Calculated properties

r²SCAN gives KBa2Bi3O9 (P-3m1, trigonal) a net magnetization of 0.00 μ_B/atom.

the Boltzmann equation for a metal (on r2SCAN's electron-phonon coupling, with PBEsol's spin-orbit correction) predicts that HfIrSi (Pnma, orthorhombic) has a r2SCAN electron mean free path at 300 K, including any spin-orbit correction of 1.6 nm, a phonon-limited electrical resistivity at 300 K of 141.29 uOhm cm, a 300 K resistivity of 8-nm-wide square nanowires from r2SCAN, corrected for spin-orbit interaction where applicable of 133.2 uOhm cm, an electron Drude lifetime τ_D at T = 300 K from r2SCAN, with spin–orbit correction if any of 5.0 fs, a resistivity anisotropy ρ_max/ρ_min (r2SCAN, with any spin-orbit correction) of 1.43 and a minimum over directions of the phonon-limited resistivity ρ at 300 K (r2SCAN, with SOC correction if any) of 118.54 uOhm cm.

HSE06 gives LiCuGa2Te4 (I-4, tetragonal) (temperature: 300) a highest principal lattice thermal conductivity at 300 K from the Peierls–Boltzmann equation with the HSE06 hybrid functional of 7.69 W/m-K, a mean phonon thermal conductivity κ_ph at 300 K for isotopically pure material (Boltzmann transport, HSE06) of 7.08 W/m-K, a four-phonon scattering fraction for heat-carrying phonons at 300 K (BTE, HSE06) of 18.0 %, a MFP below which phonons contribute 50% of κ_lat at 300 K (HSE06, BTE) of 180.0 nm, a κ_L along a at 300 K (HSE06, BTE) of 6.58 W/m-K and a bb component of the lattice thermal conductivity tensor at 300 K (BTE with HSE06 force constants) of 6.58 W/m-K.

G₀W₀@HSE06 with spin-orbit coupling predicts that Bi2As2Se3 (R-3m, rhombohedral) (start: HSE06) has a G0W0 class margin of 0.87 eV and a signed inversion gap at the G0W0 level (negative when bands are inverted) of -1.22 eV.

r²SCAN predicts that HoRu2SiC (Cmcm) has a V/N of 14.8 A^3/atom.

r2SCAN+U predicts that MgFeO(BO3) (Pnma) has a net magnetization of 0.00 μ_B/atom.

r²SCAN gives CrSi (P213) a V/N of 12.3 A^3/atom. Measurements on it find a volume of 12.33 Å³/atom (diffraction).

an optimally tuned hybrid (PBE-based) gives Cu2O (Pn-3m) a tuned short-range exact-exchange mixing parameter of 26.7 % and a spatial spread of the Wannier orbital on which the hybrid functional is tuned of 0.80 Å².

r²SCAN predicts that LiNbO3-type zinc metatitanate (R3c, rhombohedral) has a lattice contribution to the thermal conductivity at 300 K, maximized over direction (Boltzmann equation, r2SCAN functional) of 5.68 W/m-K.

r2SCAN+rVV10 predicts that Ba2TaS4 (I4/mmm, tetragonal) has a maximum local moment m_max of 0.26 Bohr magnetons, a magnetic polarization J of 0.00 T, an absolute spin polarisation at the Fermi level of 0.00 % and an energy change from FM to the most stable non-FM ordering of -23 meV per magnetic atom.

HSE06+D3 predicts that BaBi2O4 (C2/m, monoclinic) has a calculated minimum vertical gap between the valence and conduction bands of 3.71 eV, a calculated fundamental gap including spin–orbit effects of 3.53 eV, a crystallographic density D_x of 8.05 g/cm3 and a ΔE vs. competing phases of -11 meV per atom.

r2SCAN+rVV10 gives Mg3TeSe2 (Cc, monoclinic) a V/N of 28.3 A^3/atom.